Simulation summary

fluorite-type AuAl2 by WC → computed Eg 0.00 eV [expt.: band gap 0 eV (a metal, no gap)]
NiAs-type NiBi (P63/mmc) by PBE → computed Eg 0.00 eV [expt.: band gap 0 eV (B8_1, a metal, no gap)]
ZnTe (F-43m), -0.8% biaxial strain in the (001) plane by HSE06@PBE → computed Eg 2.25 eV [expt.: unstrained ZnTe (zinc blende, F-43m): band gap 2.25 eV]
zinc-blende AlP (F-43m), +1.2% (001) biaxial strain by PBE → computed Eg 1.45 eV [expt.: unstrained AlP (F-43m): band gap 2.45 eV (300 K, indirect)]
zinc-blende BP, under 20 GPa pressure by GW (G0W0 from PBE) → computed Eg 1.75 eV [expt.: BP (F-43m) at ambient pressure: band gap 2.0 eV (300 K)]
spinel ZnIn2O4 by PBE → computed Eg 1.36 eV
rock-salt SrS (Fm-3m), at 2 GPa by HSE06 → computed Eg 3.33 eV [expt.: SrS (Fm-3m) at ambient pressure: band gap 4.32 eV (an indirect gap, at an unstated temperature)]
γ-TiAl (P4/mmm), +1.5% (001) biaxial strain by PBEsol → computed Eg 0.00 eV [expt.: unstrained TiAl (phase not stated): band gap 0 eV (metallic, no gap)]
InAl2P2As (I-4m2) by GW (G0W0 from PBE) → computed Eg 2.14 eV
zinc-blende BeTe, +0.75% (001) biaxial strain by PBEsol → computed Eg 1.74 eV [expt.: unstrained BeTe (zincblende, F-43m): band gap 2.7 eV]
ordered Cd0.75Hg0.25Te (P-43m) by r2SCANh → computed Eg 1.27 eV [expt.: Cd0.75Hg0.25Te (alloy, F-43m): optical gap 1.03 eV (film, electrodeposited, annealed at 300 C, optical absorption)]
half-Heusler LuPdSb by LDA → computed Eg 0.20 eV